Simulation summary

crystal	symmetry	case	functional	remark	result	experimental value
Au4MnCu	P2/m	-	r2SCAN+rVV10	-	theoretical band gap 0.00 eV	-
ordered Mg0.5Zn0.5S0.25Te0.75	Pmm2, No. 25	+2% [100] uniaxial strain	r2SCAN	-	E_strained − E_unstrained 1.873 meV atom⁻¹; σ_uniaxial (tensile > 0) 1.042 GPa	-
NbCu2	I4/mmm	-	r2SCAN	-	electronic density of states near the Fermi level (within about 0.2 eV) 0.697 states/eV per atom; average v_F 5.878 10⁵ m/s; free-carrier plasma energy averaged over all directions 7.308 eV; in-plane Drude plasma frequency 7.803 eV; ħω_p,c 6.200 eV; direction-averaged ρλ 5.936 10⁻¹⁶ Ω m²	-
ordered TiSb0.5P0.5	P6_3/mmc, No. 194	-	LDA	-	electronic density of states near the Fermi level (within about 0.2 eV) 0.344 states/eV per atom	-
Mo2CrSi	Ama2, No. 40	-	MACE-MPA-0 (machine-learned potential)	-	transverse sound velocity v_t of the polycrystalline aggregate 3.760 km s⁻¹; Debye temperature from elastic constants 519.1 K	-
cobalt disilicide	Cmce, No. 64	-	r2SCAN	-	cell volume per atom 12.2 Å³ per atom	CoSi2 (Fm-3m): volume = 12.87 Å³/atom (diffraction)
ordered CdS0.5Se0.25Te0.25	C2/m, No. 12	-	AM05	-	electronic density of states near the Fermi level (within about 0.2 eV) 0.188 states/eV per atom	-
KAuO	I4/mmm	-	HSE06	-	wavenumber of the lowest-lying optical phonon at the Brillouin zone centre (negative if imaginary) 40.73 cm-1	-
Cu2NiCo	P4/mmm	-	PET-OMat-S (machine-learned potential)	doubtful: the cell and its end members may not have kept one structure	ΔH_mix relative to Ni3Co (Pm-3m) and Cu3Co (Pm-3m) 23.16 meV atom⁻¹	-
As4Se2S	R-3m, No. 166	pressurized to 1.5 GPa	rVV10	without LO-TO splitting	top zone-centre optical mode 265 cm-1	-
LaMnSbO6	P312	-	r2SCAN	-	net spin moment 0.33 μ_B/atom	-
InAl3As3Bi	P3m1, No. 156	-	r2SCAN	-	enthalpy of formation -0.35 eV atom⁻¹	-
In4P2NSb	P3m1	-	PBEsol	-	enthalpy of formation 0.07 eV atom⁻¹	-
Li3CeBi2	P-3m1	+0.75% biaxial strain in the (10-10) plane	r2SCAN+SOC	-	net spin moment 0.17 μ_B/atom	-
Al3SbSe2	Immm, No. 71	pressurized to 0.5 GPa	HSE06	-	electronic density of states near the Fermi level (within about 0.2 eV) 0.247 states/eV per atom	-
ordered Sc0.2In0.8N	I-4m2, No. 119	-	r2SCAN	-	cell volume per atom 15.4 Å³ per atom	-
MgHg2ZnTe4	P3m1	-	PBEsol	-	cell volume per atom 32.5 Å³ per atom	-
ordered Ga0.25Al0.75N	P-4m2, No. 115	-	HSE06	-	theoretical band gap 4.48 eV	Ga0.25Al0.75N (alloy, wurtzite, P63mc): band gap = 5.25 eV (film, 300 K, deep-UV photoluminescence)
CuTaHf	I4mm, No. 107	-	PET-MAD-S 1.6 (machine-learned potential)	-	enthalpy of formation 0.01 eV atom⁻¹	-
ZrRuFeSn	F-43m	-	PBEsol	-	bulk modulus K 200 GPa	-
HfK2Cl2I4	C2/m, No. 12	+1.2% [001] uniaxial strain	r2SCAN	-	average ε_∞ 3.475; long-wavelength refractive index n_∞ averaged over polarisation directions 1.864	-
pyrite-type magnesium dioxide	-	+3% [001] uniaxial strain	WC	-	theoretical band gap 3.58 eV	MgO2 (Pa-3): optical gap = 4.41 eV (nanostructure, UV-Vis absorption)
ordered Y2In1.5Ga0.5Se	Pm, No. 6	+1.6% [010] uniaxial strain	r2SCAN	-	electronic density of states near the Fermi level (within about 0.2 eV) 0.214 states/eV per atom; E_strained − E_unstrained 1.984 meV atom⁻¹; σ_uniaxial (tensile > 0) 1.591 GPa	-
kawazulite (Bi2Te2Se)	-	+3% [1-100] uniaxial strain	LDA	doubtful: the gap is so narrow that the bands may be crossed or inverted	theoretical smallest valence-to-conduction band gap at the same k-point 0.041 eV	Bi2Te2Se (R-3m): band gap = 0.3 eV (n-type)